[vdW-DF] orthorhombic BaCaNi₂Sb₄V₂ [C222, #21]: magnetization M = 0.27 μB per atom
[PBEsol] AgFeSe2 [I-42d], on the lattice of AgFeS2: magnetization M = 0.00 μB per atom
[HSE06+D3(BJ)] hexagonal Se₂V [P6₃mc, #186]: magnetization M = 0.34 μB per atom
[PBEsol+SOC] D019 Fe3Sn [P63/mmc], -1% uniaxial strain along [1-100]: magnetization M = 1.74 μB per atom; vs expt.: Fe3Sn (P63/mmc): net moment 1.7 μB/atom (at 2 K, by SQUID magnetometry, on a single crystal)
[LDA] Ni2CuAl4 [I4/mmm], on the lattice of Ni2CuZn4: magnetization M = 0.00 μB per atom
[LDA] tetragonal Al₃Mn₄Si [P4/mmm, #123], +2.25% equibiaxial strain in (001): magnetization M = 0.74 μB per atom
[HSEsol] HfCo3Zn2 [P4/mmm] (remark: doubtful: the cell isn't fully relaxed): magnetization M = 0.70 μB per atom
[PBEsol+SOC] orthorhombic B₄Co₃CuPr₂ [C222, #21]: magnetization M = 0.42 μB per atom
[PBEsol] Mg2LaScMn4Al2 [C222]: magnetization M = 0.42 μB per atom
[r²SCAN] trigonal RuTi₂ [P-3m1, #164]: magnetization M = 0.43 μB per atom
[BLYP] orthorhombic AlFe₄GaSn₂ [Pmmm, #47]: magnetization M = 0.00 μB per atom
[r²SCAN] orthorhombic IrO₄Pd [Cmmm, #65], +2.25% equibiaxial strain in (001): magnetization M = 0.21 μB per atom
[r2SCAN+SOC] monoclinic Cu₂NiO₄Si [P2/m, #10], uniaxially strained by +1.6% along [001]: magnetization M = 0.25 μB per atom
[optPBE-vdW] cubic AlMn [Pm-3m, #221], +0.8% equibiaxial strain in (110): magnetization M = 0.93 μB per atom
[r²SCAN] cubic Ni₇Zn [Fm-3m, #225]: magnetization M = 0.54 μB per atom
[PBEsol] hexagonal FeGe [P6/mmm, #191], uniaxially strained by -1.2% along [1-100]: magnetization M = 0.64 μB per atom; vs expt.: FeGe (P213): net moment 0.5 μB/atom (on a bulk sample)
[PBEsol] tetragonal CoPt₂Sc₃ [P4/mmm, #123]: magnetization M = 0.09 μB per atom
[M06-2X] La2Mn2O3Se2 [I4/mmm]: magnetization M = 0.00 μB per atom
[HSE06] tetragonal AuCNiY₂ [P4/mmm, #123], at the lattice parameters of Y₂NiCuC: magnetization M = 0.12 μB per atom
[LDA] monoclinic CoPt₃ [C2/m, #12], +2.4% equibiaxial strain in (001): magnetization M = 0.71 μB per atom; vs expt.: unstrained Co0.25Pt0.75 (Pm-3m): saturation moment per atom 0.61 μB
[LDA (VWN)] L12 TiCo3 [Pm-3m], -0.75% biaxial strain in the (001) plane: magnetization M = 0.00 μB per atom
[PBEsol] CrAu5 [P2/m] (remark: not the ground state; doubtful: it relaxed to a cell whose proportions differ from the given one's by over 8%): magnetization M = 0.70 μB per atom
[PBEsol] cubic Fe₃Ge [Fm-3m, #225], (110) in-plane biaxial strain of +3%, no out-of-plane cell relaxation: magnetization M = 1.39 μB per atom; vs expt.: unstrained Fe3Ge (Fm-3m): saturation moment per atom 1.323 μB (saturation magnetisation)
[rMS-RPBEl] tetragonal As₂CoLaNi [I-4m2, #119] (remark: doubtful: it relaxed to a cell whose proportions differ from the given one's by over 8%): magnetization M = 0.33 μB per atom
[WC] rhombohedral CaCuF₆ [R-3, #148], (0001) in-plane biaxial strain of +1.6%, no out-of-plane cell relaxation: magnetization M = 0.12 μB per atom
[AM05] Heusler-type Mn₃Si: magnetization M = 0.28 μB per atom
[PBEsol] Cr4Te5Se3 [R3]: magnetization M = 0.75 μB per atom
[r²SCAN] isoferroplatinum (FePt₃), -1.6% equibiaxial strain in (001) (remark: not the ground state): magnetization M = 1.18 μB per atom; vs expt.: unstrained FePt3 (disordered fcc, Fm-3m): saturation moment per atom 1 μB (disordered by cold working, low temperature)
[r²SCAN] ZnCrF6 [R-3], -1.2% uniaxial strain along [0001]: magnetization M = 0.25 μB per atom
[r2SCAN+rVV10] KMnF2Cl2 [P4/mmm]: magnetization M = 0.67 μB per atom
[r²SCAN] tetragonal FePd₂Pt [P4/mmm, #123]: magnetization M = 1.15 μB per atom
[PBEsol+U] cubic AlCGd₃ [Pm-3m, #221], -1.2% equibiaxial strain in (001): magnetization M = 4.27 μB per atom